{"compound": "tetragonal Hf2GeAs3", "space_group": "P-4m2, tetragonal", "system": "neutral hafnium vacancy (VHf), 24-site supercell", "method": "OFR2", "remark": "doubtful: the average over energy may be far from the value at the Fermi level itself, and can even change the other way", "near-Fermi-level density of states (DOS, window half-width ≈ 0.4 eV) [states/eV per atom]": 0.376}
{"compound": "Ba2MgZn3Ga4", "space_group": "C222", "method": "DFT (PBEsol)", "near-Fermi-level density of states (DOS, window half-width ≈ 0.4 eV) [states/eV per atom]": 0.529}
{"compound": "cubic La6AlCrO2", "space_group": "Fm-3m, cubic", "method": "hybrid DFT (HSE06)", "near-Fermi-level density of states (DOS, window half-width ≈ 0.4 eV) [states/eV per atom]": 0.660, "spin polarization near the Fermi level [%]": -3.90, "largest local magnetic moment (spin contribution) [μB]": 4.042}
{"compound": "monoclinic Mn2FeGaC", "space_group": "P2/m, monoclinic", "system": "substitutional germanium impurity at the carbon site (GeC), 1 of 6 replaced", "method": "DFT (r2SCAN)", "near-Fermi-level density of states (DOS, window half-width ≈ 0.4 eV) [states/eV per atom]": 0.500, "spin polarization near the Fermi level [%]": -30.37, "net μ_spin per cell [μB]": 50.32, "largest local magnetic moment (spin contribution) [μB]": 3.504}
{"compound": "tetragonal Ni2AgCuIn8", "space_group": "P422, tetragonal", "system": "substitutional iron impurity at the nickel site (FeNi) (site 2 of 2), 1 of 4 replaced", "method": "DFT (PBEsol)", "near-Fermi-level density of states (DOS, window half-width ≈ 0.4 eV) [states/eV per atom]": 0.494, "spin polarization near the Fermi level [%]": -14.01, "net μ_spin per cell [μB]": 2.535, "largest local magnetic moment (spin contribution) [μB]": 2.179}
{"compound": "Mn3Sn", "space_group": "P63/mmc", "method": "DFT-LDA", "near-Fermi-level density of states (DOS, window half-width ≈ 0.4 eV) [states/eV per atom]": 1.415, "spin polarization near the Fermi level [%]": 46.24, "largest local magnetic moment (spin contribution) [μB]": 1.426, "experiment": "ordered moment = 3 μB (for Mn, by neutron diffraction)"}
{"compound": "Ir2CoAl4", "space_group": "R-3m", "system": "neutral Ir-on-Al antisite (13-fold site), 28-atom cell", "method": "hybrid DFT (HSE06)", "near-Fermi-level density of states (DOS, window half-width ≈ 0.4 eV) [states/eV per atom]": 0.407}
{"compound": "monoclinic Ti5Mo5Ge3Si3", "space_group": "Cm, monoclinic", "system": "substitutional manganese impurity at the titanium site (MnTi) (next to 2 Ge, 2 Mo, 3 Si and 4 Ti), 1 of 10 replaced", "method": "HSE12s", "near-Fermi-level density of states (DOS, window half-width ≈ 0.4 eV) [states/eV per atom]": 0.388, "spin polarization near the Fermi level [%]": 3.30, "net μ_spin per cell [μB]": 4.209, "largest local magnetic moment (spin contribution) [μB]": 4.234}